Task: estimate the PET-OMAD-S (machine-learned potential) result for ordered Ta$_{0.5}$Nb$_{0.5}$C (Imm2).
Answer: lowest optical phonon at the zone centre (negative if imaginary) 160.0 cm⁻¹

Task: estimate the DFT (PBE) result for Mg$_2$Zn$_3$Se$_2$Te$_3$ (R3m).
Answer: volume 29 Å³/atom

Q: What does DFT (r2SCAN) give for Ru$_2$AsS (Pmm2)?
A: The density of states within about 0.2 eV of the Fermi level is 0.461 states/eV per atom and the mean Fermi velocity is 3.942 10⁵ m/s.

Task: estimate the DFT (PBEsol) result for Ni$_3$Cu$_4$ (I4/mmm) (under 8 GPa).
Answer: volume 10 Å³/atom

Task: estimate the MACE-MPA-0+D3(BJ) (machine-learned potential) result for ZrSnO$_4$ (C2) (+0.5% (001) biaxial strain).
Answer: energy relative to the unstrained cell 0.082 meV/atom and mean in-plane stress, positive in tension 0.111 GPa

Q: What does rev-vdW-DF2 give for InAlNBr (R3m) (fixed NaAlNBr cell)?
A: The mean distance to the nearest neighbour is 2.161 Å and the mean distance from the In site to its 3 nearest neighbours is 2.290 Å.

Task: estimate the CHGNet 0.3.0 (machine-learned potential) result for C15 TaCo$_2$ ([001] axis strained by +3.6%, remaining dimensions unchanged).
Answer: energy relative to the unstrained cell 14.94 meV/atom and uniaxial stress, positive in tension 9.933 GPa

Q: What does MACE-MPA-0+D3(BJ) (machine-learned potential) give for LiF (Fm$\bar{3}$m)?
A: The longitudinal speed of sound in a polycrystal is 7.514 km/s, the transverse speed of sound in a polycrystal is 4.641 km/s and the elastic Debye temperature is 755.8 K.
As measured, it has a longitudinal speed of sound of 7.32 km/s, a transverse speed of sound of 4.305 km/s (NaCl structure, polycrystal, derived from elastic constants and density, VRH average) and a Debye temperature of 736 K (calorimetric).

Task: estimate the SevenNet-0+D3(BJ) (machine-learned potential) result for WMoS$_2$Te$_2$ (P3m1) (+1.5% (0001) biaxial strain).
Answer: volume 21 Å³/atom

Q: What does DFT (r2SCAN) give for CoNi$_2$Cu$_3$ (Cm)?
A: The density of states within about 0.2 eV of the Fermi level is 0.643 states/eV per atom, the spin polarisation near the Fermi level is -46.94 % and the largest spin moment on one atom is 1.895 μB.

Q: What does AM05 give for beta-GaAlO$_3$ (-2% (001) biaxial strain)?
A: The calculated band gap is 3.4 eV.
Experimentally, GaAlO3 (alloy, R-3c) has a band gap of 6.45 eV (film, XPS energy-loss onset).

Q: What does r2SCAN+rVV10 give for Sr$_2$HfSnO$_6$ (P4/mcc)?
A: The calculated band gap is 4.3 eV.

Task: estimate the GW (G₀W₀@PBEsol) result for low cristobalite (SiO$_2$) (under 6 GPa).
Answer: calculated smallest direct gap 8.975 eV
Experiment gives SiO2 (P42/mnm) at ambient pressure an optical gap of 8.75 eV (single crystal, 290 K, optical absorption threshold).

Q: What does PET-OMat-S (machine-learned potential) give for TaVC$_2$ (P$\bar{6}$m2) (+2% [0001] uniaxial strain)?
A: The volume is 10 Å³/atom.

Q: What does DFT (r2SCAN) give for a freestanding sheet of Bi$_2$SeTe$_2$ (uniaxial strain ε$_{yy}$ = +2%, y in-plane and ⊥ shortest lattice vector)?
A: The hole mass (harmonic mean over directions) is 0.558 m_e.

Task: estimate the LAK result for ScTaSbP (P$\bar{6}$m2) (+2.4% [0001] uniaxial strain).
Answer: calculated band gap 0.0 eV

Q: What does PET-OMat-S (machine-learned potential) give for Fe$_3$CoS$_2$Se$_2$ (Pm) (-1% [100] uniaxial strain)?
A: The energy relative to the unstrained cell is 0.722 meV/atom and the uniaxial stress, positive in tension is -1.785 GPa.

Q: What does DFT (PBE) give for zinc-blende Si$_{0.5}$Ge$_{0.5}$ (F$\bar{4}$3m)?
A: The shear modulus (Hill average) is 56.22 GPa, the Young's modulus (Hill average) is 134.6 GPa, the energy relative to the P-6m2 structure is -11.24 meV/atom, the Poisson's ratio (Hill average) is 0.197 and the Vickers hardness (empirical estimate) is 8.490 GPa.

Task: estimate the PET-OMat-S (machine-learned potential) result for L12 CoNi3 (Pm-3m).
Answer: volume 11 Å³/atom

Q: What does DFT (PBEsol) give for WMoS2Se2 (Pm) (remark: doubtful: it includes the strain energy of another functional's geometry)?
A: The formation energy is -0.8 eV/atom.

Q: What does DFT (PBE) give for Hf9Mo3CrAs (P63/mmc)?
A: The lattice constant a is 8.629 Å and the lattice constant c is 8.616 Å.

Task: estimate the RPBE result for ordered Sn$_{0.5}$Ge$_{0.25}$Si$_{0.25}$ (P3m1) (under 3 GPa).
Answer: volume 28 Å³/atom

Task: estimate the PET-OMat-S (machine-learned potential) result for TaOS (Pmn2$_1$).
Answer: volume 16 Å³/atom

Q: What does DFT-LDA give for alpha-SnO (P4/nmm)?
A: The density of states within about 0.2 eV of the Fermi level is 0.065 states/eV per atom, the shear modulus (Hill average) is 31.32 GPa, the Young's modulus (Hill average) is 77.22 GPa, the elastic constant C11 is 105.6 GPa, the elastic constant C12 is 89.83 GPa and the elastic constant C13 is 16.46 GPa.